According to PBE, v(N)^× in a sheet of boron nitride (BN) (supercell of 32 atoms at an in-plane biaxial strain of +1.6%) has a VBM depth below vacuum of 3.0 eV.
At the r2SCAN level, R-niobium(V) oxide(110) surface (3.7 Å thick film) shows a VBM depth below vacuum of 7.1 eV. When Nb2O5 (phase not stated) is measured, the ionisation energy is 7.79 eV.
According to HSE06@PBE, the (001) surface of orthorhombic InS in Pnnm (5.9 Å film) has a VBM depth below vacuum of 6.0 eV.
According to PBEsol, AgCuSnSe3(010) surface in Cm (6.2 Å thick film) has a VBM depth below vacuum of 5.1 eV.
At the PBE level, an isolated sheet of Ge2PBr in Pmn21 (1 layer thick) shows a VBM depth below vacuum of 5.5 eV.
At the RPBE level, Ge2SiC3(010) surface in Cm (9.6 Å thick film) shows a VBM depth below vacuum of 4.5 eV.
According to HSE06@PBE, a (100) film of CsCNS (about 8 Å thick, with Te for the outermost S) has a VBM depth below vacuum of 5.7 eV.
According to PBE, an isolated sheet of ZrSnS4 in P2/m (2 ML) has a VBM depth below vacuum of 6.6 eV.
According to LDA, a sheet of In4TeSe2S in Pm (2 layers) (remark: doubtful) has a VBM depth below vacuum of 5.9 eV.
According to HSE06, titania-II(001) surface in Pbcn (7.3 Å thick film) has a VBM depth below vacuum of 7.6 eV. In experiments on TiO2 (P42/mnm), the ionisation energy is 7.57 eV (single crystal, (001) face, UPS work function plus XPS valence-band edge).
At the LDA level, an isolated sheet of 3R-molybdenum disulphide (4 ML) (remark: doubtful) shows a VBM depth below vacuum of 5.5 eV. In experiments on MoS2 (2H monolayer, P63/mmc), the ionisation energy is 6.02 eV (monolayer, UPS).
According to r²SCAN+D3(BJ), an isolated sheet of GeAsSe in Pnna (2 ML) has a VBM depth below vacuum of 5.9 eV.
At the HSE06@PBE level, the (100) surface of stishovite (SiO2) in P42/mnm (8.5 Å film) shows a VBM depth below vacuum of 10.0 eV. As measured, SiO2 (amorphous) has an ionisation energy of 9.4 eV.
At the HSEsol level, the (11-20) surface of Pb5S3SeTe in R3m (6.4 Å film) shows a VBM depth below vacuum of 4.8 eV.
According to PBE+D3(BJ), an isolated sheet of BiSbI6 in R3 (2 ML) has a VBM depth below vacuum of 6.1 eV.
According to LDA+SOC, an isolated sheet of Ga2TeS in R3m (1 layer thick) (remark: doubtful) has a VBM depth below vacuum of 5.3 eV.
At the PBE+D3(BJ) level, BeZn3S3Se(11-20) surface in P3m1 (5.6 Å thick film) shows a VBM depth below vacuum of 6.1 eV.
According to PBEsol, the (11-20) surface of wurtzite GaP in P63mc (7.7 Å film) has a VBM depth below vacuum of 5.6 eV. In the lab, GaP (F-43m) shows an ionisation energy of 6 eV (approximate).
According to HSE06@PBE, an isolated sheet of α-platinum(IV) oxide in P-3m1 (1 layer thick) has a VBM depth below vacuum of 8.2 eV.
At the vdW-DF-C09 level, TaNbO5(010) surface in Cm (5.8 Å thick film) shows a VBM depth below vacuum of 6.0 eV.
At the PBE level, zincblende aluminium phosphide(110) surface (3.9 Å thick film) shows a VBM depth below vacuum of 6.1 eV.
According to optB88-vdW, the (11-20) surface of In3PAs2 in P3m1 (8.5 Å film) has a VBM depth below vacuum of 5.2 eV.
At the PBEsol level, Te8Se(100) surface in C2 (3.7 Å thick film) shows a VBM depth below vacuum of 5.0 eV.
According to PBEsol, an isolated sheet of Bi4Sb2Se6Te3 has a VBM depth below vacuum of 5.7 eV.